Calculated properties

Experimentally, InSb (F-43m) has a shear modulus of 22.1 GPa (isotropic average of measured elastic constants), a Young's modulus of 61.9 GPa (zincblende, isotropic polycrystal average), a C11 of 66.7 GPa (300 K), a C12 of 36.7 GPa (ZnS type, single crystal, adiabatic), a C44 of 30.2 GPa (cubic ZnS structure) and a Poisson's ratio of 0.298 (isotropic average of measured elastic constants). Calculations on InSb with DFT (PBE) yield a shear modulus (Hill average) of 19.68 GPa, a Young's modulus (Hill average) of 50.15 GPa, an elastic constant C11 of 55.02 GPa, an elastic constant C12 of 27.99 GPa, an elastic constant C44 of 25.32 GPa and a Poisson's ratio (Hill average) of 0.274.